Simulation summary

| Crystal | Symmetry | Case | Functional | Remark | Result | lab value |
|---|---|---|---|---|---|---|
| CoMnTa6C8 | C2/m, monoclinic | -1% biaxial strain in the (100) plane | MACE-MPA-0 (machine-learned potential) | - | strain-induced change in total energy 2.948 meV atom⁻¹; average in-plane stress (tensile positive) -4.651 GPa | - |
| WMoS2Se2 | P-6m2, hexagonal | - | SevenNet-0 (machine-learned potential) | doubtful: it includes the strain energy of another functional's geometry | formation enthalpy -0.77 eV/atom | - |
| ZnCdSe2 | P-4m2, tetragonal | - | PBEsol | - | theoretical Eg 0.72 eV | ZnCdSe2 (alloy, F-43m): band gap 2.1 eV (experimental value quoted from Adachi's 2009 compilation) |
| SnGeSi6 | R3m, rhombohedral | at 3 GPa | GFN1-xTB (tight binding) | - | average volume per atom 22.5 Å3/atom | - |
| Zn2Mg2SSe3 | P3m1, trigonal | -0.5% biaxial strain in the (0001) plane | PBEsol | without LO-TO splitting | maximum zone-center phonon frequency (no LO-TO splitting) 342 cm^-1 | - |
| BiAgO2 | P4mm, tetragonal | - | r²SCAN | - | theoretical minimum direct energy gap 0.806 eV | - |
| SnCdMgGeO6 | R3, rhombohedral | +2% uniaxial strain along [1-100], other dimensions held | PBEsol | - | conduction-band effective mass 0.22 mₑ | - |
| Cu2SrO2 | I4_1/amd, tetragonal | -1% biaxial strain in the (110) plane | PET-OMat-S (machine-learned potential) | - | strain-induced change in total energy 1.273 meV atom⁻¹; average in-plane stress (tensile positive) -1.395 GPa | - |
| Al2Ga4P3Sb3 | P-4m2, tetragonal | +2.4% uniaxial strain along [110], other dimensions held | PBE | - | theoretical Eg 0.15 eV | - |
| Fe3Zn | Fm-3m | at 5 GPa | LDA | - | magnetization M 1.65 μB per atom | - |
| CrPd3Co2O6 | C2/m | -1.5% biaxial strain in the (001) plane | PET-OMat-S (machine-learned potential) | - | average volume per atom 10.7 Å3/atom | - |
| bismuth sulphide | - | free-standing 2D crystal, -1% biaxial strain in its plane | r²SCAN | - | theoretical minimum direct energy gap 1.815 eV | - |
| MnMoN2 | P-6m2 | +2% biaxial strain in the (11-20) plane, other dimensions held | PBEsol | - | ⟨dNN⟩ 2.099 Å; minimum first-shell distance around N 2.078 Å; longest N bond length in the first coordination shell 2.159 Å | - |
| Al2PtRh | P4/mmm, tetragonal | -2.25% biaxial strain in the (001) plane, other dimensions held | PET-MAD-S 1.6 (machine-learned potential) | - | strain-induced change in total energy 17.02 meV atom⁻¹; average in-plane stress (tensile positive) -9.139 GPa | - |
| Ga4MnO7 | Cmcm, orthorhombic | - | r²SCAN | - | largest local magnetic moment (spin contribution) 4.560 μB | - |
| SnSi4C5 | P3m1, trigonal | +1.5% biaxial strain in the (0001) plane | LDA | - | theoretical minimum direct energy gap 2.435 eV | - |
| MnZrO3 | R3c | -2% biaxial strain in the (0001) plane | MACE-MPA-0 (machine-learned potential) | - | average volume per atom 12.8 Å3/atom | - |
| Cu5Gd | P6/mmm, hexagonal | +2% biaxial strain in the (0001) plane | PBEsol | - | strain perpendicular to the (0001) plane -1.775 % | - |
| Ti2CSi | Pmmn | - | PET-OMat-S (machine-learned potential) | without LO-TO splitting | maximum zone-center phonon frequency (no LO-TO splitting) 639 cm^-1 | - |
| A15 GaNb3 | Pm-3n, cubic | +3% uniaxial strain along [001], other dimensions held | PBE | - | near-Fermi-level density of states (DOS, window half-width ≈ 0.2 eV) 1.534 states/eV per atom; strain-induced change in total energy 10.40 meV atom⁻¹; axial stress under uniaxial loading (tensile positive) 6.693 GPa | - |
| 14H-carborundum | P3m1, trigonal | -3.6% biaxial strain in the (0001) plane | PBEsol | - | theoretical Eg 1.42 eV | unstrained SiC (4H, P63mc): band gap 3.2 eV (scanning tunnelling spectroscopy) |
| AlIn3N2P2 | P3m1, trigonal | - | PBEsol | - | formation enthalpy -0.04 eV/atom | - |
| Sn4S4Se3Te | P3m1, trigonal | +2% uniaxial strain along [11-20] | LDA | - | near-Fermi-level density of states (DOS, window half-width ≈ 0.4 eV) 0.172 states/eV per atom | - |
| CdBe4S5 | I-4m2, tetragonal | - | PBEsol | - | formation enthalpy -0.95 eV/atom | - |